First-principles data

[r2SCAN+rVV10] Rb2YbMgAs2 [P-4m2]: heat of formation = -0.93 eV/atom
[DFT (r2SCAN)] V5Al [Cmmm]: heat of formation = -0.15 eV/atom
[DFT (r2SCAN)] La3Ru2Pd2Ge4 [Immm]: heat of formation = -0.90 eV/atom
[DFT (r2SCAN)] α-mercuric chromate: heat of formation = -1.32 eV/atom
[r2SCAN+U] Ba2TiMoO6 [I4/mmm]: heat of formation = -3.02 eV/atom
[DFT (r2SCAN)] AgGeF6 [P-1]: heat of formation = -2.15 eV/atom
[DFT (r2SCAN)] PdCu4 [P42/m]: heat of formation = -0.07 eV/atom
[r2SCAN+rVV10] Sn2Se3 (tin sesquiselenide) [R-3c]: heat of formation = -0.33 eV/atom
[DFT (r2SCAN)] Mg2MnB6 [Pbam]: heat of formation = -0.27 eV/atom
[r2SCAN+rVV10] Sr5Ge2Te2 [Cmce]: heat of formation = -1.32 eV/atom
[DFT (r2SCAN)] HfCuSi [P4/nmm]: heat of formation = -0.64 eV/atom
[DFT (r2SCAN)] LaZn2Si2 [I4/mmm]: heat of formation = -0.47 eV/atom
[DFT (r2SCAN)] BaW2O6(TeO3) [Pnma]: heat of formation = -2.29 eV/atom
[DFT (r2SCAN)] PTe2O7 [Pca21]: heat of formation = -1.39 eV/atom
[DFT (r2SCAN)] ordered Ca3Ga0.5Al0.5 [I4/mmm]: heat of formation = -0.18 eV/atom
[DFT (r2SCAN)] FeNi5 [C2/m]: heat of formation = -0.05 eV/atom
[r2SCAN+rVV10] EuI2 [P21/c]: heat of formation = -1.85 eV/atom; vs expt.: formation enthalpy -574.6 kJ/mol (298 K, Knudsen effusion)
[DFT (r2SCAN)] PaSnN [P4/nmm]: heat of formation = -1.25 eV/atom
[r2SCAN+rVV10] C12H11N3O7 [P-1]: heat of formation = -0.19 eV/atom
[DFT (r2SCAN)] ScRuGa [P-62m]: heat of formation = -0.60 eV/atom
[r2SCAN+rVV10] Mg2BiBr [Cmcm]: heat of formation = -0.77 eV/atom
[DFT (r2SCAN)] Sc2AuAl [Amm2]: heat of formation = -0.66 eV/atom
[r2SCAN+rVV10] SrCdBiI [R-3m]: heat of formation = -1.02 eV/atom
[DFT (r2SCAN)] BaCa(BO3)F (BCBF) [Cm]: heat of formation = -3.34 eV/atom
[DFT (r2SCAN)] CmP3O9 [C2221]: heat of formation = -2.67 eV/atom
[DFT (r2SCAN)] RuZnP [Pnma]: heat of formation = -0.40 eV/atom
[r2SCAN+rVV10] Cs2AmO2Cl4 [C2/m]: heat of formation = -2.17 eV/atom
[r2SCAN+rVV10] BaSrBe2Cl8 [R-3]: heat of formation = -2.33 eV/atom
[DFT (r2SCAN)] CaLaIr2Ga [Imm2]: heat of formation = -0.75 eV/atom
[DFT (r2SCAN)] NaLiP2O6 [C2/c]: heat of formation = -2.42 eV/atom
[DFT (r2SCAN)] ScCrMnC2 [C2/m]: heat of formation = -0.23 eV/atom
[r2SCAN+U] Tl2PbV3F12 [C2/m]: heat of formation = -2.81 eV/atom